First-principles data

* Zn2SSe (space group R3m): PBEsol+D3 average electron effective mass 0.13 m0
* Ca2GeS3 (space group C2/c): SOGGA average electron effective mass 0.60 m0
* MgSc₂HfO₆ (space group R3): hybrid DFT (HSE06) average electron effective mass 1.91 m0
* NaMnPO₅ (space group P-1): DFT (r2SCAN) (remark: doubtful) average electron effective mass 2.30 m0
* PbGeAl₂F₁₀ (space group C2): PBEsol+D3(BJ) average electron effective mass 1.61 m0
* ZnSiPAs (space group Cc): PBEsol+D3(BJ) average electron effective mass 0.33 m0
* Fr2AsOF5 (space group I4mm), at 4.5 GPa: hybrid DFT (HSE06) average electron effective mass 0.59 m0
* ZnTe (space group Pnma): DFT (r2SCAN) average electron effective mass 0.31 m0 [measured: ZnTe (F-43m): electron mass = 0.13 m_e]
* C₆H₈N₁₀O₁₀ (space group P-1): rVV10 (remark: doubtful: the cell isn't fully relaxed) average electron effective mass 4.08 m0
* PbB₂S₄ (space group I422), using the PbB₂Se₄ cell parameters: DFT-PBEsol average electron effective mass 0.46 m0
* SnPb2STe2 (space group Imm2): DFT (r2SCAN) average electron effective mass 0.16 m0
* Al₂Se₃ (space group Pna2₁), uniaxial strain ∥ [100]: -1.6%: DFT (r2SCAN) (remark: doubtful) average electron effective mass 0.44 m0